{"compound": "NaPbFe₂O₆", "space_group": "Fm3̄m, cubic", "method": "r2SCAN meta-GGA", "enthalpy of formation [eV per atom]": -1.34}
{"compound": "RbCoBr₃", "space_group": "I4/mcm, tetragonal", "method": "r²SCAN+rVV10", "cell volume per atom [Å^3/atom]": 27.4}
{"compound": "LiMgAlH₆", "space_group": "P2₁, monoclinic", "method": "r2SCAN meta-GGA", "cell volume per atom [Å^3/atom]": 8.9}
{"compound": "InCr₂TaO₈", "space_group": "Imm2, orthorhombic", "method": "r2SCAN meta-GGA", "enthalpy of formation [eV per atom]": -2.29}
{"compound": "V₄InAlC₂", "space_group": "P6̄m2, hexagonal", "method": "r2SCAN meta-GGA", "elastic shear modulus [GPa]": 125.1, "Young's modulus E [GPa]": 303}
{"compound": "Ba2LuUO6", "space_group": "Fm-3m", "method": "r²SCAN+U", "site magnetic moment (max.) [μB]": 0.89, "volume magnetization μ0M [T]": 0.00, "FM stabilisation energy against the most favourable competing order [meV per magnetic atom]": -1}
{"compound": "Tl₂HfO₂F₂", "space_group": "Cmmm, orthorhombic", "method": "HSE06 hybrid DFT", "magnetic moment per atom [μ_B/atom]": 0.00}
{"compound": "Cs₂PbNiF₆", "space_group": "Fm3̄m, cubic", "method": "r²SCAN+U", "site magnetic moment (max.) [μB]": 1.75, "volume magnetization μ0M [T]": 0.00, "FM stabilisation energy against the most favourable competing order [meV per magnetic atom]": -2.7}
{"compound": "Bi₂Ni₆O₁₁", "space_group": "P1̄, triclinic", "method": "r²SCAN+U", "calculated bandgap [eV]": 0.27}
{"compound": "PrFe₂B₆", "space_group": "Pmma, orthorhombic", "method": "DFT (PBE)", "crystallographic density Dx [g/cm³]": 6.18, "formation energy ΔEcp relative to the most competing phases [meV per atom]": 63, "total DOS at the Fermi energy [per eV per atom]": 0.35}
{"compound": "V₄InGeC₂", "space_group": "P6̄m2, hexagonal", "method": "r2SCAN meta-GGA", "magnetic moment per atom [μ_B/atom]": 0.00}
{"compound": "BaAg₂PbSe₄", "space_group": "I222, orthorhombic", "method": "r2SCAN meta-GGA", "enthalpy of formation [eV per atom]": -0.77}
{"compound": "SrAl₂ThO₆", "space_group": "I4/mmm, tetragonal", "method": "DFT (PBEsol)", "crystallographic density Dx [g/cm³]": 7.29}
{"compound": "NiPtS₂", "space_group": "Pmmm, orthorhombic", "method": "HSE06 hybrid DFT", "calculated bandgap [eV]": 0.96}
{"compound": "AgAlB4S8", "space_group": "C2", "method": "r2SCAN meta-GGA", "cell volume per atom [Å^3/atom]": 16.0}
{"compound": "BaPdZnP₂", "space_group": "I4̄m2, tetragonal", "method": "r2SCAN meta-GGA", "cell volume per atom [Å^3/atom]": 20.7}
{"compound": "Ca₂HgGe", "space_group": "Fm3̄m, cubic", "method": "HSE06 hybrid DFT", "calculated minimum vertical gap between the valence and conduction bands [eV]": 0.05}
{"compound": "Ba₂MnSbO₆", "space_group": "I4/mmm, tetragonal", "method": "DFT (PBE)", "site magnetic moment (max.) [μB]": 3.15, "volume magnetization μ0M [T]": 0.34, "absolute value of the spin polarization at EF [%]": 100, "FM stabilisation energy against the most favourable competing order [meV per magnetic atom]": 11}
{"compound": "LaPtAu", "space_group": "Pnma, orthorhombic", "method": "r²SCAN+rVV10", "total DOS at the Fermi energy [per eV per atom]": 0.387}
{"compound": "CsAgBr₂", "space_group": "Cmcm, orthorhombic", "method": "r²SCAN+rVV10", "crystallographic density Dx [g/cm³]": 5.03, "formation energy ΔEcp relative to the most competing phases [meV per atom]": -6, "atomisation energy per atom [eV per atom]": 2.98}
{"compound": "RbAlSiS₄", "space_group": "I4̄, tetragonal", "method": "a fit to the RPA's screening (on r²SCAN's bands)", "inverse screening radius [Å⁻¹]": 1.20}
{"compound": "Na₂CoGeO₄", "space_group": "Pc, monoclinic", "method": "r²SCAN+U", "enthalpy of formation [eV per atom]": -1.84}
{"compound": "TaF5", "space_group": "I4/m", "method": "r²SCAN+rVV10", "magnetic moment per atom [μ_B/atom]": 0.00}
{"compound": "MnSe", "space_group": "Pa-3", "method": "r2SCAN meta-GGA", "cell volume per atom [Å^3/atom]": 22.8, "experiment": "MnSe (P63mc): volume = 24.70 Å³/atom (diffraction)"}
{"compound": "Mg₅Nb₂Se₄Cl₈", "space_group": "P3̄m1, trigonal", "method": "HSE06 hybrid DFT", "calculated minimum vertical gap between the valence and conduction bands [eV]": 1.31}
{"compound": "MnPtAu2", "space_group": "I4/mmm", "method": "DFT (PBE)", "magnetic moment per atom [μ_B/atom]": 1.10}
{"compound": "zircon-type lutetium(III) phosphate", "space_group": "I4₁/amd, tetragonal", "method": "DD-r²SCANH with spin-orbit coupling", "calculated bandgap [eV]": 9.84, "experiment": "band gap = 8.27 eV (approximate)"}
{"compound": "Fe₉MoO₁₆", "space_group": "P3m1, trigonal", "method": "r²SCAN+U", "cell volume per atom [Å^3/atom]": 11.0}
{"compound": "GdLuN₂", "space_group": "R3̄m, rhombohedral", "method": "DFT (PBE)", "compression modulus [GPa]": 158}
{"compound": "K₂NiBr₆", "space_group": "C2/m, monoclinic", "method": "r²SCAN+rVV10", "enthalpy of formation [eV per atom]": -1.07}
{"compound": "rock-salt gadolinium monosulfide", "method": "DFT (PBE)", "magnetic moment per atom [μ_B/atom]": 0.00}
{"compound": "TaMn₄GaAl₂", "space_group": "I4/mmm, tetragonal", "method": "r2SCAN meta-GGA", "magnetic moment per atom [μ_B/atom]": 1.50}